{"compound": "RbNbTe3", "space_group": "Cmc21", "method": "r2SCAN-L", "remark": "doubtful: it includes the strain energy of another functional's geometry", "E_form [eV/atom]": -0.7}
{"compound": "Mg5ZnO6", "space_group": "P-3m1", "method": "MN15-L", "calculated direct band gap [eV]": 4.349}
{"compound": "Au2YMg", "space_group": "Fm-3m", "method": "r2SCAN", "E_form [eV/atom]": -0.8}
{"compound": "GaAl2P2Sb", "space_group": "Imm2", "system": "on the lattice of GaAl2P2As", "method": "PBEsol+D3", "calculated bandgap energy [eV]": 0.7}
{"compound": "ordered BeMgSe1.5Te0.5", "space_group": "R3m", "system": "-2% uniaxial strain along [1-100]", "method": "mTASK", "calculated direct band gap [eV]": 3.084}
{"compound": "SnScSbTe4", "space_group": "R3m", "system": "+1% uniaxial strain along [0001]", "method": "rVV10", "E(ε) − E(0) [meV per atom]": 0.442, "uniaxial stress (tension positive) [GPa]": 0.444}
{"compound": "Cu3Sn", "space_group": "I4/mmm", "method": "LDA", "remark": "without LO-TO splitting", "highest phonon wavenumber at q = 0 (without LO–TO splitting) [cm⁻¹]": 230}
{"compound": "IrLa2Te", "space_group": "R-3m", "method": "HSE06", "electronic density of states near the Fermi level (within about 0.2 eV) [states/eV per atom]": 0.566, "mean Fermi speed [10⁵ m/s]": 4.898}
{"compound": "ordered Ba0.25Sr0.25Ca0.5O", "space_group": "Cmmm", "method": "HSE06", "average distance between Ca and its 6 nearest neighbours [Å]": 2.556}
{"compound": "Ti", "space_group": "P6/mmm", "method": "PBEsol", "lowest optical phonon frequency at Γ (imaginary shown as negative) [cm⁻¹]": 139.1}
{"compound": "PtZrO4", "space_group": "I4_1md", "method": "PBEsol", "electron effective mass [m₀]": 1.14}
{"compound": "MgGeN2", "space_group": "R-3m", "method": "PBEsol", "long-wavelength index of refraction (isotropic average)": 2.510, "birefringence n_∥ − n_⊥ relative to the optic axis": -0.199}
{"compound": "ordered Ge0.75Si0.25", "space_group": "Pmma", "method": "PET-MAD-S 1.6 (machine-learned potential)", "lowest optical phonon frequency at Γ (imaginary shown as negative) [cm⁻¹]": 70.46}
{"compound": "CrVO4-type AlPO4", "method": "HSE06", "average volume per atom [Å^3/atom]": 10, "expt.": "AlPO4 (P3121): volume = 12.86 Å³/atom (diffraction)"}
{"compound": "tetragonal ZrO2", "system": "+1% uniaxial strain along [001]", "method": "r2SCAN", "calculated direct band gap [eV]": 4.728, "expt.": "ZrO2 (tetragonal, P42/nmc): smallest direct gap = 5.87 eV (film, nanostructure, 5 nm layers in Al2O3 nanolaminate, Al2O3 absorption subtracted, optical transmission and reflection)"}
{"compound": "WV5C3", "space_group": "P3m1", "system": "on the lattice of Nb5WC3", "method": "r2SCAN+SOC", "remark": "doubtful: a control may not isolate what it is meant to, or may not be quite as described", "electronic density of states near the Fermi level (within about 0.2 eV) [states/eV per atom]": 0.690}
{"compound": "SrGe4Se2S3", "space_group": "Immm", "method": "LDA", "remark": "doubtful: it includes the strain energy of another functional's geometry", "E_form [eV/atom]": -0.6}
{"compound": "Li2NaAs", "space_group": "Fm-3m", "system": "on the lattice of NaLi2Sb", "method": "PBEsol", "remark": "doubtful", "lowest optical phonon frequency at Γ (imaginary shown as negative) [cm⁻¹]": 98.15, "relative permittivity ε_r (electronic contribution, averaged over directions)": 9.675, "long-wavelength index of refraction (isotropic average)": 3.111}
{"compound": "InZnSc2", "space_group": "Fm-3m", "method": "BEEF-vdW", "lowest optical phonon frequency at Γ (imaginary shown as negative) [cm⁻¹]": 123.6}
{"compound": "BaIrPdO6", "space_group": "P312", "system": "-1.6% biaxial strain in the (0001) plane", "method": "PBEsol", "average volume per atom [Å^3/atom]": 15}
{"compound": "CSi3", "space_group": "R3m", "method": "PBEsol", "remark": "without LO-TO splitting", "highest phonon wavenumber at q = 0 (without LO–TO splitting) [cm⁻¹]": 759}
{"compound": "GaCl2Br", "space_group": "C2/m", "system": "at 4.5 GPa", "method": "rVV10", "lowest optical phonon frequency at Γ (imaginary shown as negative) [cm⁻¹]": -34.82}
{"compound": "Zn4AgAu2", "space_group": "R-3m", "method": "PBEsol", "average volume per atom [Å^3/atom]": 16}
{"compound": "PbHfO4", "space_group": "P-42_1m", "system": "on the lattice of HfSnO4", "method": "r2SCAN", "mean distance to the closest neighbouring atom [Å]": 2.051, "⟨d⟩ from the Pb site to its 6 NNs [Å]": 2.116}
{"compound": "V2Nb3Ge", "space_group": "Cmmm", "method": "HSE06", "electronic density of states near the Fermi level (within about 0.4 eV) [states/eV per atom]": 0.716, "maximum zone-centre vibrational frequency of the computational cell [cm⁻¹]": 283.9, "excess enthalpy over a mechanical mixture of Cmmm V5Ge and Cmmm Nb5Ge [meV per atom]": 38.42}
{"compound": "ordered PbZnS0.5TeSe0.5", "space_group": "Pm", "method": "PBEsol", "calculated direct band gap [eV]": 0.808}
{"compound": "K2InF5", "space_group": "P4/mmm", "method": "r2SCANh", "calculated direct band gap [eV]": 6.604}
{"compound": "Ga3PtMg3Ge2", "space_group": "P-62m", "method": "r2SCAN", "calculated bandgap energy [eV]": 0.0}
{"compound": "Al2BAs3", "space_group": "I-4m2", "system": "at 2 GPa", "method": "r2SCAN", "volumetric strain [%]": -2.134}
{"compound": "InPdPt", "space_group": "C2/m", "method": "SG4", "average volume per atom [Å^3/atom]": 16}
{"compound": "HfYLa2", "space_group": "Pmmm", "method": "r2SCAN", "E_form [eV/atom]": 0.2}
{"compound": "Cu2RhPt", "space_group": "Fm-3m", "method": "WC", "net spin moment [μ_B/atom]": 0.2}